Simulation summary

Formula  Space group  Functional  Mean atomic volume [A^3/atom]  experiment
Ni3Pt2Ir2  C2/m  PET-OMat-S (machine-learned potential)  13.4  -
NaB6C  Amm2  PBEsol  8.0  -
CuSr2AsO  P2_1/m  r2SCAN  21.2  -
ZrHf5CO2  Cm  r2SCAN  15.7  -
Nb6Ni7  R-3m  PBEsol  13.4  -
scheelite-type BiLiF4  -  PBEsol  13.0  volume = 13.25 Å³/atom (diffraction)
FeCa4O5  I4/m  MACE-MPA-0 (machine-learned potential)  13.5  -
ordered Sn2.5Ge0.5N4  R-3m  r2SCAN  12.7  -
Cr2MoCo5  Cmmm  PET-OMat-S (machine-learned potential)  11.3  -
ordered CaRhSn0.25Si0.5Ge0.25N  Pm  HSE06  16.6  -
ordered Hg0.25Zn0.75S  P3m1  PBEsol  20.6  -
MgPd5Al2  Fmmm  PET-OMat-S (machine-learned potential)  15.1  -
Ag2MgSiTe2S2  C2  PET-MAD-S 1.6+D3(BJ) (machine-learned potential)  25.4  -
ordered Hf0.5Ti0.5S1.5Se0.5  Pm  rev-vdW-DF2  21.1  -
Nb4Si4Bi3Sb  I4mm  PBEsol  18.8  -
GaCu3Ti2  P2/m  PET-OMat-S (machine-learned potential)  14.2  -